Simulation summary

Measurements on AgLaO4Ti (P4/nmm) at ambient pressure find a volume of 13.31 Å³/atom (diffraction). Within PET-OMAD-S (machine-learned potential), AgLaO4Ti (space group P4/nmm) (under 12 GPa) is found to have a mean atomic volume of 12.2 Å3/atom.
Within SCAN, VFe2Al (space group Fm-3m) (-1% biaxial strain in the (001) plane) is found to have a mean atomic volume of 11.0 Å3/atom.
Within DFT (r2SCAN), NbTe (space group P63/mmc) (+1% biaxial strain parallel to (11-20)) is found to have a mean atomic volume of 23.8 Å3/atom.
When Ag5PS4Cl2 (Amm2) is measured, the volume is 21.53 Å³/atom (diffraction). Within MACE-MPA-0 (machine-learned potential), Ag5PS4Cl2 (space group Amm2) is found to have a mean atomic volume of 22.6 Å3/atom.
Within DFT (PBEsol), ZrTiVN3 (space group P3m1) (-3% biaxial strain in the (11-20) plane) is found to have a mean atomic volume of 9.5 Å3/atom.
Within DFT (r2SCAN), LuOs2Ge2 (space group I4/mmm) is found to have a mean atomic volume of 17.4 Å3/atom.
Within SevenNet-l3i5+D3(BJ) (machine-learned potential), Ag5F2O4P (space group Amm2) (-1.5% [100] uniaxial strain) is found to have a mean atomic volume of 14.0 Å3/atom.
Within DFT (r2SCAN), TiFeRhGe (space group F-43m) is found to have a mean atomic volume of 13.3 Å3/atom.
GeO6PbSe (space group P312) (-1.5% [0001] uniaxial strain) was studied in DFT-LDA, where its mean atomic volume equals 12.4 Å3/atom.
Within DFT (r2SCAN), O3PbRu (space group Pnma) (remark: doubtful) is found to have a mean atomic volume of 12.4 Å3/atom.
Experiment gives unstrained Zr3O (R-3c) a volume of 17.83 Å³/atom (diffraction). Within SevenNet-l3i5 (machine-learned potential), Zr3O (space group P6322) (-0.5% biaxial strain in the (0001) plane) is found to have a mean atomic volume of 18.1 Å3/atom.
Te4V5 (space group I4/m) was studied in DFT (r2SCAN) (remark: doubtful), where its mean atomic volume equals 23.1 Å3/atom.
Pd8W (space group I4/mmm) was studied in GFN1-xTB (tight binding), where its mean atomic volume equals 15.7 Å3/atom.
Within DFT (r2SCAN), ε-Fe2N-type CW2 is found to have a mean atomic volume of 12.5 Å3/atom.
Co2Fe3Ni7 (space group C2) (+1% biaxial strain parallel to (001)) was studied in PET-OMat-S (machine-learned potential), where its mean atomic volume equals 11.2 Å3/atom.
Within DFT (PBEsol), Cu2In2NiPdZr2 (space group P-4m2) is found to have a mean atomic volume of 16.1 Å3/atom.